BaAu2GeSe4 (I222); r2SCAN; calculated smallest direct gap 0.858 eV
Si4GeSn3 (Cmm2), biaxially strained by +3% in the (001) plane; HSE06 (remark: doubtful); calculated smallest direct gap 0.265 eV
InSbS4 (P2/m); HSE06+D3; calculated smallest direct gap 1.623 eV
LiO (P-6m2); PBEsol+D3(BJ); calculated smallest direct gap 2.069 eV [measured: LiO (P63/mmc): optical gap = 3.0 eV (powder, 295 K, UV/Vis diffuse reflectance)]
Pb2AlTaO6 (Fm-3m), under 3 GPa; HSE06; calculated smallest direct gap 3.765 eV
Ba2BiTaO6 (R-3), at 5 GPa; DSH; calculated smallest direct gap 4.224 eV [measured: Ba2BiTaO6 (R-3): band gap = 3.2 eV (film, 40 nm, optical absorption)]
Ba2ZnSeO6 (Fm-3m); HSE06; calculated smallest direct gap 1.461 eV
Cs3Au2Br (Immm), under 3 GPa; r2SCANh; calculated smallest direct gap 2.632 eV